Simulation summary

Formula  Symmetry  Case  lab value  Method  Remark  Result
C26H16O2  P21/c  +1% biaxial strain in the (010) plane  -  rVV10  -  m_h* (harmonic average over directions) 1.849 m_e; total energy per atom referenced to zero strain 0.001 meV per atom; direction-averaged in-plane stress σ_ip (positive for tension) 0.200 GPa
MnFeCoNi  I-4m2  at 3 GPa  -  PBEsol  -  mean atomic volume 10 Å^3/atom
AuAlSnSe4  C2  I-4 order  -  LDA  -  calculated energy gap 0.4 eV
W5P4  I4/m  -  -  PBEsol  -  mean density of states in a window of roughly ±0.2 eV centred on E_F 0.332 states/eV per atom
MgCdSe2  Amm2  +1% biaxial strain in the (100) plane, other dimensions held  -  PBEsol  -  calculated direct band gap 1.367 eV
KNp2S6  Immm  -  -  r2SCAN  -  spin polarisation near the Fermi level 100 %; largest single-site spin moment (m_max) 3.301 μB
Ni5GaAs  P4/mmm  -  -  PBEsol  -  mean density of states in a window of roughly ±0.2 eV centred on E_F 0.216 states/eV per atom
tantalum monophosphide (TaP)  P-6m2  -  -  N12-SX  -  mean density of states in a window of roughly ±0.2 eV centred on E_F 0.105 states/eV per atom; relative energy E_rel (reference: I41md structure) 0.780 meV per atom
β-InSe  P63/mmc  at 0.5 GPa  InSe (P63/mmc): band gap 1.34 eV (as the energy of the lowest free exciton, at 17 K, by optical absorption, on a single crystal)  TASK  -  calculated energy gap 1.6 eV
Fe3Pd4  C2/m  -  -  r2SCAN  -  isotropic aggregate V_P 4.912 km s⁻¹; polycrystalline transverse sound velocity 2.254 km s⁻¹; elastic Debye temperature θ_D 314.2 K
W2Ir3Co3  Pm  -  -  PET-OMat-S (machine-learned potential)  -  bulk elastic modulus 296 GPa
La3Cu4In4  I-43m  -  -  PET-OMat-S (machine-learned potential)  -  E_f -0.3 eV per atom
TiTaNiCu2  P4/nmm  -2.4% biaxial strain in the (110) plane  -  r2SCAN+rVV10  -  mean density of states in a window of roughly ±0.2 eV centred on E_F 0.522 states/eV per atom
indium(III) nitride (InN)  -  -  band gap 0.67 eV  HSE06  -  calculated energy gap 0.7 eV
Lu2Br5  P21/m  -  -  HISS  doubtful: the average over energy may be far from the value at the Fermi level itself, and can even change the other way  mean density of states in a window of roughly ±0.4 eV centred on E_F 0.349 states/eV per atom
CdCuMg2O4  Pmm2  -  -  rev-vdW-DF2  -  mean density of states in a window of roughly ±0.2 eV centred on E_F 0.215 states/eV per atom; spin polarisation near the Fermi level 29.13 %; largest single-site spin moment (m_max) 0.351 μB
FeGaAl  Pmmm  -  -  LDA  -  mean density of states in a window of roughly ±0.2 eV centred on E_F 0.719 states/eV per atom; avg. Fermi velocity v_F 3.780 10⁵ m/s; largest single-site spin moment (m_max) 0.000 μB
Co5NiCu4  P3m1  -  -  SevenNet-0 (machine-learned potential)  without LO-TO splitting  ω_max(Γ) 268 cm⁻¹
YAgSSe  P21  at 6 GPa  -  DD-r2SCANH  -  calculated energy gap 1.9 eV
MgCoFe2B  P4/mmm  -  -  PET-OMat-S (machine-learned potential)  doubtful: the cell is unstable against strain in DFT  G_H 72.42 GPa; VRH-averaged elastic modulus E 184.1 GPa; elastic tensor component C11 300.5 GPa; elastic tensor component C12 39.71 GPa; elastic tensor component C13 55.04 GPa; elastic tensor component C33 304.1 GPa
LiGaMn2O6  R3  spins ferromagnetic  -  WC  -  magnetic moment per atom 0.6 μB per atom
PdO2F5  P1  -1.2% uniaxial strain along [001]  -  r2SCAN+D3(BJ)  -  lattice parameter a 3.981 Å; unit cell dimension b 4.789 Å; c-axis lattice parameter 6.108 Å; calculated density 3.971 g/cm³; mean NN distance 1.730 Å; d_min(F–first shell) 1.897 Å
Sr6In2O  Fm-3m  -0.5% uniaxial strain along [111]  -  r2SCAN  -  calculated energy gap 0.0 eV
zinc telluride (ZnTe)  P4/nmm  -  ZnTe (F-43m): band gap 2.26 eV (bulk)  r2SCAN+rVV10  -  calculated energy gap 0.8 eV